## Ag2SbAlS4 [P1], neutral V_{S} (site 4 of 4), 32-atom supercell
HSE06 hybrid DFT results
calculated largest spacing between adjacent energy levels near the Fermi level: 1.794 eV
calculated gap between the highest occupied and lowest unoccupied levels: 1.794 eV

## bridgmanite (magnesium metasilicate), Ti_{Mg}, 1 in every 8 substituted
HISS results
calculated largest spacing between adjacent energy levels near the Fermi level: 4.838 eV
calculated gap between the highest occupied and lowest unoccupied levels: 4.364 eV
net spin magnetic moment per cell: 2 μ_B
maximum local spin moment: 1.492 μ_B
observed: undoped MgSiO3 (enstatite, Pbca): band gap = 8.8 eV (300 K, normal-incidence specular reflectance)

## Hg3Se2Cl2 [I213], Bi substituting for Se, 1 in 8
PBEsol+D3(BJ) results
calculated largest spacing between adjacent energy levels near the Fermi level: 0.766 eV
calculated gap between the highest occupied and lowest unoccupied levels: 0.046 eV
observed: undoped Hg3Se2Cl2 (I213): band gap = 3.2 eV (diffuse reflectance)

## cinnabar (mercury(II) sulfide) [P3_221], C_{S}, 1 in every 12 substituted
CAM-B3LYP results
remark: doubtful
calculated largest spacing between adjacent energy levels near the Fermi level: 4.107 eV
observed: undoped HgS (hexagonal, P3121): band gap = 2.0 eV (300 K)

## HfSn3S4Se4 [P3m1], neutral Hf_{Sn} (site 1 of 3), 36-atom supercell
rev-vdW-DF2 results
calculated largest spacing between adjacent energy levels near the Fermi level: 0.326 eV
calculated gap between the highest occupied and lowest unoccupied levels: 0.326 eV

## Mn3WO6 [R-3], Ta_{W} (site 1 of 2), 1 in every 4 substituted
HSE06 hybrid DFT results
remark: not the ground state
calculated largest spacing between adjacent energy levels near the Fermi level: 2.130 eV
calculated gap between the highest occupied and lowest unoccupied levels: 0.000 eV
net spin magnetic moment per cell: 59 μ_B
maximum local spin moment: 4.522 μ_B

## KNaLaNbO5 [P4/nmm], Hf_{Nb}, 1 in every 4 substituted
HSE12s results
calculated largest spacing between adjacent energy levels near the Fermi level: 4.787 eV
calculated gap between the highest occupied and lowest unoccupied levels: 0.000 eV
net spin magnetic moment per cell: 1 μ_B
maximum local spin moment: 0.131 μ_B

## Cd3Zn4Te7 [R3m]
Hartree-Fock results
calculated largest spacing between adjacent energy levels near the Fermi level: 7.646 eV
calculated gap between the highest occupied and lowest unoccupied levels: 7.646 eV

## Ba2Ag2SeTeF2 [P4mm], neutral Ag_{Se}, 32-atom supercell
EV93 results
remark: doubtful
calculated largest spacing between adjacent energy levels near the Fermi level: 1.305 eV

## Zn2SnSiO6 [C2], Bi substituting for Sn, 1 in 4
HSE06 hybrid DFT results
calculated largest spacing between adjacent energy levels near the Fermi level: 1.785 eV
calculated gap between the highest occupied and lowest unoccupied levels: 1.290 eV
net spin magnetic moment per cell: 1 μ_B
maximum local spin moment: 0.222 μ_B

## CsVMo2O8 [P-3], Nb_{Mo}, 1 in every 6 substituted
DFT (PBEsol) results
calculated largest spacing between adjacent energy levels near the Fermi level: 1.929 eV
calculated gap between the highest occupied and lowest unoccupied levels: 0.026 eV

## HgZn5S3Se3 [Pmm2], neutral V_{Se} (site 2 of 3), 24-atom supercell
GW (G₀W₀@PBEsol) results
calculated largest spacing between adjacent energy levels near the Fermi level: 1.645 eV
calculated gap between the highest occupied and lowest unoccupied levels: 1.645 eV

## MgAg2SnSe4 [I-4], Ga substituting for Sn, 1 in 4
HSE06 hybrid DFT results
calculated largest spacing between adjacent energy levels near the Fermi level: 1.323 eV
calculated gap between the highest occupied and lowest unoccupied levels: 0.000 eV

## Sb4Se3Te3, Sn_{Sb} (site 1 of 4) in a sheet, doped with 25% tin
DFT (PBEsol) results
calculated largest spacing between adjacent energy levels near the Fermi level: 0.439 eV
calculated gap between the highest occupied and lowest unoccupied levels: 0.000 eV

## copper(I) tetracyanoborate (CuBC4N4) [P-43m], Bi_{C}, 1 in every 16 substituted
HISS results
remark: doubtful: the result may have an error that comes from the set-up or the analysis
calculated largest spacing between adjacent energy levels near the Fermi level: 1.715 eV

## Sr2SnO4 [P42/ncm], Re substituting for Sn, 1 in 4
DD-r²SCANH results
remark: doubtful
calculated largest spacing between adjacent energy levels near the Fermi level: 3.832 eV
observed: undoped Sr2SnO4 (Cmce): optical gap = 4.6 eV (roughly, at an unstated temperature, by optical absorption)